r²SCAN+rVV10 predicts that WTe2 in R3m has a min. optical phonon freq. at Γ (imag. as negative) of 124.7 1/cm.
DFT (PBE) predicts that alpha-quartz silicon dioxide in P3221 (ε_biax = +1% in the (0001) plane) has a min. optical phonon freq. at Γ (imag. as negative) of 107.4 1/cm, an average high-frequency dielectric constant of 2.396, a zero-frequency electronic refractive index (directional average) of 1.548 and an optical anisotropy Δn (n_e − n_o) of 0.005. In the lab, unstrained SiO2 (quartz, P3121) shows a refractive index of 1.553 (at 589.3 nm, 293 K) and a size of the birefringence of 0.009 (approximate value). In the lab, unstrained SiO2 (α-quartz, P3121) shows an electronic permittivity of 2.4.
r²SCAN+D3(BJ) gives Mo4Se3S5 in Cm (ε_biax = -1.2% in the (100) plane) a directionally averaged hole effective mass (harmonic mean) of 0.877 m0, an elastic strain energy of 4.900 meV atom⁻¹ and a mean in-plane stress (negative in compression) of -3.325 GPa.
CHGNet 0.3.0 (machine-learned potential) gives CoWP in Pnma (ε_biax = +3% in the (001) plane) (remark: doubtful: it relaxed to a cell whose proportions differ from the given one's by over 8%) an elastic strain energy of 8.906 meV atom⁻¹ and a mean in-plane stress (negative in compression) of 3.861 GPa.
GLLB-SC gives Mg2CdHgTe4 in Cm a directionally averaged hole effective mass (harmonic mean) of 0.312 m0.
SevenNet-0 (machine-learned potential) gives digold trisulfide in Fdd2 a V/N of 22.4 A^3/atom.
hybrid DFT (HSE06) predicts that LuLaTa2O8 in P2 has a calculated lowest direct band-gap energy E_dir of 5.700 eV.
HSEsol predicts that InLaNb2O7 in I-4m2 has a calculated bandgap of 0.89 eV.
DFT (PBE) predicts that PbZnTe2 in R-3m has an electronic density of states near the Fermi level (within about 0.2 eV) of 0.180 states/eV per atom and an average electron speed at the Fermi level of 5.582 10⁵ m/s.
MS2 gives Cs2CdPbF6 in Fm-3m a calculated bandgap of 3.76 eV.
RPBE predicts that L10 platinum manganese (ε_biax = +3% in the (001) plane) has a calculated bandgap of 0.00 eV. Experiment gives unstrained MnPt (P4/mmm) a band gap of 0 eV (metallic, no gap).
DFT-LDA predicts that TaMoN2Br2 in P-6m2 has an electronic density of states near the Fermi level (within about 0.2 eV) of 0.778 states/eV per atom.